First-principles data

DFT (PBEsol) run on CdNaS2Tl in P2/c (remark: without LO-TO splitting) finished: highest zone-center phonon = 304 cm⁻¹
evGW0@PBEsol run on Ge2SeTe, 2D form, +1.5% in-plane biaxial strain finished: calculated band gap = 1.15 eV
r2SCAN meta-GGA run on LiS3Ta in Pnma finished: hole mass (harmonic mean over directions) = 0.873 m_e
BEEF-vdW run on C10H6Cl2N4 in P-1 finished: volume = 12.9 Å³ per atom
PBEsol+SOC run on Co2MgSi in Fm-3m finished: density of states within about 0.2 eV of the Fermi level = 0.536 states/eV per atom
SevenNet-l3i5 (machine-learned potential) run on MnGeO3 (manganese metagermanate) in R32 (remark: not the ground state) finished: lowest optical phonon at the zone centre (negative if imaginary) = 112.5 cm⁻¹
r²SCAN+SOC run on AuPd2Pt in P4/mmm finished: volume = 15.6 Å³ per atom
SOGGA run on CoHfInTi in P4mm, under uniaxial strain of +2% in the [110] direction finished: density of states within about 0.2 eV of the Fermi level = 1.196 states/eV per atom, mean Fermi velocity = 2.141 10⁵ m/s, largest spin moment on one atom = 0.000 μB
r2SCAN meta-GGA run on Sr4CrFeO6 in C2/m, -0.8% uniaxial strain along [001] finished: magnetic moment = 0.00 μB per atom
HSE06 hybrid DFT run on As2CsMg3PZn in Pmm2, -0.5% (010) biaxial strain finished: electron effective mass = 0.31 electron masses
DFT (PBEsol) run on ilmenite CdSnO3 in R-3, -2.4% uniaxial strain along [1-100] finished: volume = 12.9 Å³ per atom
MACE-MPA-0 (machine-learned potential) run on NbS4Y in C2/c finished: bulk modulus = 57 GPa
DFT (PBEsol) run on wadsleyite (Mg2SiO4) in Imma, +3.6% biaxial strain in the (001) plane finished: energy relative to the unstrained cell = 23.78 meV/atom, mean in-plane stress, positive in tension = 10.46 GPa
PET-OMat-S (machine-learned potential) run on MoTa7 in I4/mmm finished: formation energy = -0.03 eV per atom
r²SCAN+SOC run on Lu3Pb7 in Cmmm finished: volume = 27.4 Å³ per atom
r²SCAN+D3(BJ)-ATM run on monoclinic Cu2SiS3 in Cc, +1.8% shear strain between [100] and [010] finished: electron effective mass = 0.28 electron masses
HSE06 hybrid DFT run on Ba2InNbO6 in Fm-3m finished: density = 6.761 g/cm³, mean distance to the nearest neighbour = 2.188 Å, lattice constant a = 8.283 Å, mean distance from the In site to its 6 nearest neighbours = 2.162 Å; vs observed: a = 8.282 Å (diffraction)
PET-OMAD-S (machine-learned potential) run on TlZnSbBr6 in P312, on the lattice of TlCdSbBr6 finished: elastic constant C44 = 5.33 GPa, Poisson's ratio (Hill average) = 0.324, longitudinal speed of sound in a polycrystal = 2.111 km/s, transverse speed of sound in a polycrystal = 1.078 km/s, elastic Debye temperature = 110.2 K
HSE06+D3(BJ) run on SiO2 (silica) in P-3m1 finished: volume = 9.1 Å³ per atom; vs observed: SiO2 (P3221): volume 12.58 Å³/atom (298 K, diffraction)
r2SCAN meta-GGA run on orthorhombic-I hafnium oxide in Pbca finished: volume = 10.9 Å³ per atom; vs observed: volume 11.04 Å³/atom (diffraction)
HSE06 hybrid DFT run on MgLa2Cu3Al4 in P-4m2 finished: bulk modulus = 73 GPa
r2SCAN meta-GGA run on tetragonal calcium titanate in I4/mcm, under uniaxial strain of +0.75% in the [110] direction finished: volume = 11.2 Å³ per atom; vs observed: unstrained CaTiO3 (I4/mcm): volume 11.76 Å³/atom (298 K, diffraction)
DFT (PBEsol) run on V3Rh3Co2 in Immm, at 4 GPa finished: density of states within about 0.2 eV of the Fermi level = 1.113 states/eV per atom, spin polarisation near the Fermi level = 2.01 %, largest spin moment on one atom = 0.384 μB
HSE06 hybrid DFT run on HgS2SeZn2 in P3m1 finished: calculated smallest direct gap = 1.053 eV
DFT (PBEsol) run on zinc-blende GaN in F-43m, +1.6% uniaxial strain along [110] finished: volume = 11.5 Å³ per atom; vs observed: unstrained GaN (P63mc): volume 11.52 Å³/atom (diffraction)
r2SCAN meta-GGA run on Na4O5U in I4/m, under uniaxial strain of +2.25% in the [001] direction finished: calculated smallest direct gap = 2.438 eV
PET-OMat-S (machine-learned potential) run on Pt5CuZn4 in P4/mmm finished: shear modulus (Hill average) = 61.69 GPa, Young's modulus (Hill average) = 165.6 GPa, elastic constant C11 = 276.0 GPa, elastic constant C12 = 107.5 GPa, elastic constant C13 = 152.4 GPa, elastic constant C33 = 200.9 GPa
SCAN run on Cd3ZnSe4 in R3m finished: hole mass (harmonic mean over directions) = 0.230 m_e
PET-OMat-S (machine-learned potential) run on BiIrSbZr6 in P-62m finished: volume = 22.4 Å³ per atom
DFT (PBEsol) run on AlInSb2 in Cm finished: density of states within about 0.2 eV of the Fermi level = 0.417 states/eV per atom, mean Fermi velocity = 9.162 10⁵ m/s
BLYP run on 9R-BaGeO3 in R-3m finished: elastic Debye temperature = 414.4 K
LAK run on stibivanite (Sb2VO5) in C2/c, no spin (remark: doubtful: it includes the strain energy of another functional's geometry) finished: energy relative to the ferromagnetic start = 594.6 meV per V atom